DFT results

ScCoSi in Pnma, orthorhombic
functional: r2SCAN meta-GGA
spin polarisation of the current, negative for the minority spin: 0.0 %
lowest plasma frequency of any direction: 1.12 eV
highest plasma frequency of any direction: 1.84 eV
resistivity times mean free path: 39.5 10⁻¹⁶ Ω m²
resistivity times mean free path, along the best axis: 27.8 10⁻¹⁶ Ω m²
resistivity times mean free path, along the worst axis: 65.3 10⁻¹⁶ Ω m²

MgPtI₆ in P312, trigonal, pair: Mg Pt
functional: PET-MAD, in a cluster expansion on structures that the potential relaxed and DFT didn't
disordering temperature by a learned potential's cluster expansion: 1146 K
temperature of full disorder by a learned potential's cluster expansion: 1273 K
share of antisites at 1000 K by a learned potential's cluster expansion: 5.4 %
ordering energy by a learned potential's cluster expansion: 36 meV per atom

Na₃In₄Te₈ in P422, tetragonal
functional: r²SCAN+rVV10
density: 5.32 g/cm³
energy above competing phases: 48 meV/atom
cohesive energy: 2.87 eV/atom
states at Fermi level: 0.34 per eV per atom

half-Heusler ZrCoAs
functional: r2SCAN meta-GGA
volume: 16.3 Å³ per atom

NaScS₂ in R3̄m, rhombohedral
functional: HSE06 hybrid DFT
net magnetic moment: 0.00 μB per atom

vacancy-ordered double perovskite rubidium hexaiodoplatinate
functional: HSE06 hybrid DFT
calculated band gap: 1.03 eV
observed: optical gap = 1.33 eV (powder)

Li₂LaCd in Fm3̄m, cubic
functional: r2SCAN meta-GGA
formation energy: -0.12 eV per atom

Ca₂InTe₂I₃ in P3m1, trigonal
functional: r²SCAN+rVV10
mean electron effective mass: 0.26 electron masses